According to PET-OMat-S (machine-learned potential), yttrium dicarbide (space group P6/mmm) has a volume of 10.1 A^3/atom. Measurements on YC2 (I4/mmm) find a volume of 13.95 Å³/atom (diffraction).

At the DFT (PBE) level, ordered VGe₀.₅Sn₀.₅ (space group P3m1) shows an average electron speed at the Fermi level of 2.934 10⁵ m/s, a C11 of 86.54 GPa, a C12 of 96.50 GPa, a C13 of 69.70 GPa, a C33 of 252.1 GPa and a C44 of 42.34 GPa.

At the CHGNet 0.3.0 (machine-learned potential) level, HfV₃O₈ (space group P2/m) shows a bulk modulus of 196 GPa.

At the DFT (PBE) level, cubic antiperovskite MgCNi₃ shows a Poisson's ratio (Hill) of 0.353, an aggregate compressional wave velocity VP of 6.377 km s⁻¹, an isotropic aggregate VS of 3.042 km s⁻¹ and a θD from the mean sound velocity of 456.2 K. When it is measured, the Debye temperature is 280 K (cubic anti-perovskite).

According to DFT (PBEsol), BaSrZr₂O₆ (space group Imm2) (-1% biaxial strain in the (010) plane) has a d_max from Ba to its first coordination shell of 3.187 angstrom and a strain perpendicular to the (010) plane of 0.597 %.

According to SCAN, titanium(III) oxyfluoride (space group R3̄m) (+1% biaxial strain in the (0001) plane, other dimensions held) has a DOS near EF (about ±0.2 eV) of 0.625 states/eV per atom, a spin polarization near the Fermi level of 100 % and a largest single-site spin moment (m_max) of 0.956 μB.

According to DFT (r2SCAN), RuFeCd₂O₆ (space group Cmcm) has a largest single-site spin moment (m_max) of 3.980 μB.

At the DFT (r2SCAN) level, Zn4SnSiO8 (space group I-4) (-1.5% biaxial strain in the (110) plane) (remark: without LO-TO splitting) shows a highest optical phonon frequency at Γ of 886 cm^-1.